Calculated properties

ordered SnS1.5Se0.5 (C2/m, No. 12) by LDA -> volume 22.4 Å^3/atom
In2AsP (Cm) by PET-OMat-S (machine-learned potential) -> volume 28.0 Å^3/atom
ordered Sn0.25Ge0.5Si0.25O2 (P-1, No. 2) by r2SCAN+D3(BJ) -> volume 9.5 Å^3/atom
Al2GaSb3 (Cc, No. 9) by PET-OMAD-S (machine-learned potential) -> volume 28.9 Å^3/atom
Al3PAs2 (P3m1) by GFN1-xTB (tight binding) -> volume 21.5 Å^3/atom
Ba2ZrPbO6 (P4/mmm) by SevenNet-0+D3(BJ) (machine-learned potential) -> volume 15.6 Å^3/atom
ferroelectric LiTaO3 (R3c) by MACE-MPA-0+D3(BJ) (machine-learned potential) -> volume 10.6 Å^3/atom [measured: volume = 10.56 Å³/atom (diffraction)]
Mo4Se5S3 (Cm) by rev-vdW-DF2 -> volume 19.6 Å^3/atom
2H-silver cobalt oxide by PET-MAD-S 1.6 (machine-learned potential) -> volume 10.8 Å^3/atom
ordered InSb0.25As0.25P0.5 (P-42m, No. 111) by PET-OMAD-S (machine-learned potential) -> volume 28.2 Å^3/atom
ordered Al0.4In0.2Ga0.4Sb (C2, No. 5) by PBEsol -> volume 30.0 Å^3/atom
ZnSnBi2 (R3m, No. 160) by PET-OMat-S (machine-learned potential) -> volume 36.2 Å^3/atom
Al2PAs (R3m) by PBE -> volume 22.2 Å^3/atom
Ga4As3N (P-43m, No. 215) by r2SCAN -> volume 19.4 Å^3/atom
cuprite (dicopper oxide) by PBEsol -> volume 12.6 Å^3/atom [measured: volume = 12.97 Å³/atom (diffraction)]
Ni2GaBi (Pmn21) by SevenNet-0 (machine-learned potential) -> volume 16.2 Å^3/atom
ScVNO (R3m) by PET-OMAD-S (machine-learned potential) -> volume 9.7 Å^3/atom
TaNb2WO8 (P-1, No. 2) by PBEsol -> volume 11.5 Å^3/atom
AgSbO3 (silver antimonate) (R-3c, No. 167) by MACE-MPA-0 (machine-learned potential) -> volume 12.6 Å^3/atom [measured: AgSbO3 (Fd-3m): volume = 13.44 Å³/atom (298 K, diffraction)]
zinc-blende gallium(III) nitride (F-43m, No. 216) by MACE-MPA-0 (machine-learned potential) -> volume 11.7 Å^3/atom [measured: GaN (P63mc): volume = 11.52 Å³/atom (diffraction)]
fcc indium by PBE -> volume 27.5 Å^3/atom [measured: In (I4/mmm): volume = 25.49 Å³/atom (diffraction)]
In4Al4As3PBi4 (Imm2) by PBEsol -> volume 29.4 Å^3/atom
Pt4RuIrNi2Si8 (Cm, No. 8) by PBEsol -> volume 13.9 Å^3/atom
Sn (P63/mmc) by PBEsol -> volume 34.8 Å^3/atom [measured: Sn (I41/amd): volume = 27.05 Å³/atom (diffraction)]